We ran DFT-HSE06 on SnGe2Si6C (space group Cm) and found that its theoretical band gap is 0.9 eV.
When orthorhombic ordered BaZrAs<sub>0.5</sub>P<sub>0.5</sub> (space group Imma, no. 74) is calculated with HSE03, the theoretical band gap is 0.0 eV.
We ran DFT (LDA) on Sc2Ni2Ge (space group Immm) (+3% biaxial strain in the (010) plane) and found that its theoretical band gap is 0.0 eV.
We ran WC on tetragonal BeRuTi<sub>2</sub> (space group P4/mmm, no. 123) and found that its theoretical band gap is 0.0 eV.
When TaAu (space group P4/nmm) (-1.2% uniaxial strain along [100]) is calculated with DFT-HSE06, the theoretical band gap is 0.0 eV.
We ran DFT-r2SCAN on monoclinic ordered Mg<sub>0.25</sub>Zn<sub>0.75</sub>Se<sub>0.5</sub>Te<sub>0.5</sub> (space group Pm, no. 6) and found that its theoretical band gap is 1.4 eV.
When trigonal SrHfNb<sub>2</sub>O<sub>8</sub> (space group P-3m1, no. 164) (using the SrHfV<sub>2</sub>O<sub>8</sub> cell parameters) is calculated with DFT-HSE06, the theoretical band gap is 5.8 eV.
We ran optB88-vdW on monoclinic ordered In<sub>0.5</sub>Ga<sub>0.5</sub>I<sub>3</sub> (space group C2, no. 5) (using the InGaAt<sub>6</sub> cell parameters) and found that its theoretical band gap is 1.0 eV.
We ran DFT-r2SCAN on SrCuNiP2 (space group I-4m2) and found that its theoretical band gap is 0.0 eV.
When monoclinic Ca<sub>5</sub>VO<sub>6</sub> (space group C2/m, no. 12) (+2% [010] uniaxial strain) is calculated with r2SCANh (remark: not the ground state), the theoretical band gap is 2.4 eV.
We ran r2SCAN+SOC on V<sub>2</sub>CGe MAX phase and found that its theoretical band gap is 0.0 eV. When it is measured, the band gap is 0 eV (MAX phase, a metal, no gap).
When tetragonal Ca<sub>2</sub>MgNBi (space group P4/mmm, no. 123) (using the Ca<sub>2</sub>MgNSb cell parameters) is calculated with DFT-HSE06, the theoretical band gap is 0.0 eV.
We ran HISS on orthorhombic MnFeB<sub>2</sub> (space group Imm2, no. 44) and found that its theoretical band gap is 0.0 eV.
When L21 Co<sub>2</sub>FeAl (-3% (001) biaxial strain) is calculated with rMS-RPBEl, the theoretical band gap is 0.0 eV.
When monoclinic VF<sub>2</sub>Cl<sub>2</sub> (space group P2/c, no. 13) (at 3 GPa) is calculated with LDA+U, the theoretical band gap is 1.0 eV.
We ran DFT-HSE06 on monoclinic FrAgCu<sub>2</sub>Se<sub>2</sub> (space group C2/m, no. 12) and found that its theoretical band gap is 2.7 eV.
When tetragonal PoAlGaS<sub>4</sub> (space group I-4, no. 82) is calculated with DFT-HSE06, the theoretical band gap is 2.5 eV.
We ran GW (G₀W₀@r2SCAN) on tetragonal Zr<sub>3</sub>Pd<sub>4</sub>As<sub>4</sub> (space group I-42m, no. 121) and found that its theoretical band gap is 0.9 eV.
When SbO2F (space group Cc) is calculated with DD-RSH-CAM, the theoretical band gap is 4.1 eV.
We ran SOGGA on La2HfZn3In6 (space group C2/m) and found that its theoretical band gap is 0.0 eV.
We ran vdW-DF3-opt2 on monoclinic HfMoSn<sub>2</sub>S<sub>8</sub> (space group C2/m, no. 12) (at 2 GPa) and found that its theoretical band gap is 0.0 eV.
We ran DD-r2SCANH on hexagonal GdCuO<sub>2</sub> (space group P6<sub>3</sub>/mmc, no. 194) and found that its theoretical band gap is 4.2 eV.
We ran DFT-PBEsol on orthorhombic GdPd<sub>2</sub>In (space group Immm, no. 71) and found that its theoretical band gap is 0.0 eV.
When monoclinic Hf<sub>3</sub>N<sub>4</sub> (space group C2/m, no. 12) is calculated with DFT-r2SCAN, the theoretical band gap is 1.3 eV. When Hf3N4 (cubic Th3P4 type, I-43d) is measured, the band gap is 1.8 eV (nearly direct; spectroscopy combined with theory, soft X-ray spectroscopy).
When monoclinic BiSbIn<sub>2</sub>S<sub>6</sub> (space group Pm, no. 6) is calculated with optB88-vdW, the theoretical band gap is 0.9 eV.
When tetragonal ZrVZn (space group P4/nmm, no. 129) (at 2.5 GPa) is calculated with HSEsol, the theoretical band gap is 0.0 eV.
We ran rVV10 on rhombohedral Ge<sub>3</sub>TeSe<sub>8</sub> (space group R-3m, no. 166) (using the Sn<sub>3</sub>TeSe<sub>8</sub> cell parameters) and found that its theoretical band gap is 0.0 eV.
We ran DFT-r2SCAN on tetragonal CaCu<sub>4</sub>Zn<sub>2</sub> (space group I4/mmm, no. 139) and found that its theoretical band gap is 0.0 eV.
We ran DFT-HSE06 on LaYRhNi (space group Amm2) and found that its theoretical band gap is 0.0 eV.
When tetragonal ordered Ga<sub>2</sub>Si<sub>0.5</sub>Ge<sub>0.5</sub>Se (space group I-4, no. 82) is calculated with HISS, the theoretical band gap is 2.0 eV.
When AlPS4 (space group I-4) (+0.5% biaxial strain in the (001) plane) is calculated with B1WC, the theoretical band gap is 3.5 eV.
When zircon-type LuVO<sub>4</sub> (+0.8% (001) biaxial strain) is calculated with DFT (LDA), the theoretical band gap is 2.9 eV. As measured, unstrained LuVO4 (I41/amd) has a band gap of 3.79 eV (normal-incidence reflectance maximum).